vdW-DF gives TiReSe4 (space group P2/m, No. 10) (on the lattice of TiMnSe4) a calculated energy band gap of 0.00 eV. revTPSS predicts that NbV2Si6 (space group C222, No. 21) has a N(E) within ~0.2 eV of E_F of 0.494 states/eV per atom. LAK gives WTi3Se8 (space group P-6m2, No. 187) a N(E) within ~0.4 eV of E_F of 0.329 states/eV per atom. DFT (r2SCAN) predicts that Pb2BiNbO6 (space group C2/m, No. 12) has a S-wave velocity of the polycrystalline material of 2.074 km/s and a Debye temperature (elastic) of 281.5 K. HLE17 predicts that Hf3Zr2VN6 (space group P3m1, No. 156) has a N(E) within ~0.4 eV of E_F of 0.484 states/eV per atom. DFT (r2SCAN) predicts that BaRuSbO6 (space group P312, No. 149) has a volume of 15.5 Å³ per atom. DFT-PBEsol predicts that Ba3W2O9 (space group R-3m) has a calculated minimum direct band gap of 2.751 eV. PET-OMat-S (machine-learned potential) predicts that PrAg2Ga2 (space group I4/mmm) has an incompressibility of 74 GPa. DFT (r2SCAN) predicts that Pd8AgAu (space group P2/m, No. 10) has an incompressibility of 172 GPa. DFT (LDA) gives CsLuTe2 (space group P63/mmc, No. 194) a volume of 35.3 Å³ per atom. B3PW91 predicts that wurtzite ZnTe (space group P63mc) has a calculated energy band gap of 2.48 eV. In experiments on ZnTe (P63mc), the band gap is 2.3 eV (nanostructure, micro-photoluminescence of single nanowires at room temperature). HSE12s gives MnBPb (space group P21/m, No. 11) (spins parallel) a magnetic moment of 1.28 μB/atom. MACE-MPA-0 (machine-learned potential) predicts that Mg2Cd2S3Se (space group P4/mmm) has an incompressibility of 71 GPa. hybrid DFT (HSE06) predicts that Hf4Ti2SiGe3 (space group Amm2, No. 38) (-2.4% uniaxial strain along [100]) has a volume of 17.5 Å³ per atom. PBEsol+SOC predicts that Pd9NiAg2 (space group P4/mmm, No. 123) (-1% biaxial strain in the (001) plane) (remark: doubtful: the k-mesh, or the interpolation on it, may be too coarse) has a magnetic moment of 0.12 μB/atom. SevenNet-l3i5+D3(BJ) (machine-learned potential) gives ordered K0.4Na0.6Br (space group C2/m, No. 12) an incompressibility of 19 GPa. vdW-DF3-opt1 predicts that TiNbSb (space group I4/mmm, No. 139) has a N(E) within ~0.2 eV of E_F of 0.739 states/eV per atom. DFT-PBEsol gives LiGa3 (space group Pm-3m, No. 221) a heat of formation of -0.20 eV per atom. PBEsol+DMFT gives ScNi4Li (space group F-43m, No. 216) a calculated energy band gap of 0.00 eV. GFN1-xTB (tight binding) gives WSi3C4 (space group R3m, No. 160) a calculated energy band gap of 0.00 eV. DFT (LDA) gives Pt4AuNi5 (space group P4/mmm, No. 123) (remark: doubtful) a S-wave velocity of the polycrystalline material of 2.363 km/s and a Debye temperature (elastic) of 338.8 K. DFT-PBEsol predicts that InScZnO4 (space group R3m, No. 160) (-2% biaxial strain in the (0001) plane) has a CBM effective mass of 0.27 mₑ. DFT (r2SCAN) predicts that B2 VRu has a volume of 13.3 Å³ per atom. As measured, VRu (Pm-3m) has a volume of 13.37 Å³/atom (diffraction). hybrid DFT (HSE06) predicts that Ga3Al3P4N2 (space group P3m1, No. 156) (-3.6% biaxial strain in the (11-20) plane, other dimensions held) has a calculated energy band gap of 0.69 eV.